Within DFT (PBEsol), a (11-20)-oriented surface of potassium lutetium fluoride (KLuF4) [#166] (5.8 Å thick film) (remark: doubtful) is found to have an ionization potential of 7.74 eV.
Within DFT (PBE), a (001)-oriented surface of CoFe intermetallic [#74] (8.1 Å thick film) is found to have a work function of 4.87 eV.
ThGa [Pnma] was studied in r2SCAN meta-GGA, where its lattice constant a equals 16.43 Å, its lattice constant b equals 4.126 Å and its lattice constant c equals 6.071 Å. Experimentally, it has a = 16.346, b = 4.136, c = 6.053 Å (diffraction, on the paper's own axes).
N_i^{0} in hafnium molybdenum nitride (HfMoN2) [#187] (36 atoms/cell) was studied in DFT (PBE), where its density of states within about 0.4 eV of the Fermi level equals 0.234 states/eV per atom.
Ga_Ge in rhombohedral perovskite CsGeBr3 (1-in-7 replacement) was studied in DFT (PBEsol), where its calculated gap between filled and empty levels equals 0.000 eV.
the theta-Al2O3 (100) surface [#12] (17.4 Å thick film) was studied in SCAN (remark: doubtful: it includes the strain energy of another functional's geometry), where its surface energy equals 0.88 J/m². Experimentally, Al2O3 (phase not stated) has a mean surface energy of 0.9 J/m².
The (001) surface of WAl12 [Im-3] (7.5 Å film) was studied in DFT (PBE) (remark: doubtful: it includes the strain energy of another functional's geometry), where its surface energy equals 1.16 J/m².
Within MACE-MPA-0 (machine-learned potential), gallium arsenide (GaAs) is found to have a bulk modulus of 65 GPa. When GaAs (F-43m) is measured, the bulk modulus is 75 GPa (cubic).
Within DFT (PBE), Nb_Zr in C1 N1 Zr2 [#166] (1-in-14 replacement) is found to have a density of states within about 0.4 eV of the Fermi level of 0.265 states/eV per atom.
Within optB88-vdW, the (001) surface of PdSi [P213] (7.3 Å film) (remark: doubtful: it includes the strain energy of another functional's geometry) is found to have a surface energy of 0.73 J/m².
cubic AlP was studied in PBE+D3(BJ), where its calculated widest gap near the Fermi level equals 1.725 eV and its calculated gap between filled and empty levels equals 1.725 eV. In experiments on it, the band gap is 2.41 eV (zincblende, 298 K, indirect).
calcium magnesium carbide (CaMgC4) [#8] was studied in PET-OMAD-S (machine-learned potential), where its volume equals 13.7 Å³ per atom.
Within DFT (PBEsol), Bi_Te in B8 MgTe (1-in-24 replacement) (remark: doubtful) is found to have a net spin moment of the cell of 0.256 μB and a largest spin moment on one atom of 0.043 μB.
S_Cl in magnesium chloride (MgCl2) [#136] (biaxial ε∥ = -1% on (001), doping level 1/16) was studied in HSE06@PBE, where its calculated widest gap near the Fermi level equals 3.155 eV, its calculated gap between filled and empty levels equals 2.454 eV, its net spin moment of the cell equals 1 μB and its largest spin moment on one atom equals 0.454 μB. In the lab, undoped MgCl2 (R-3m) shows a band gap of 9.2 eV.
A (110)-oriented surface of RuFe2Ni intermetallic [#123] (4.2 Å thick film) was studied in DFT (PBEsol) (remark: doubtful: the cells may differ in a second way, such as a distortion that only some of them made, so their differences needn't come from the stated change), where its mean distance to the nearest neighbour equals 2.428 Å, its distance between the film's outermost nuclei equals 2.429 Å and its shortest distance between two atoms equals 2.416 Å.
Within r2SCAN meta-GGA, β-tin Si [I41/amd] is found to have a density of states within about 0.2 eV of the Fermi level of 0.330 states/eV per atom and a mean Fermi velocity of 13.15 10⁵ m/s.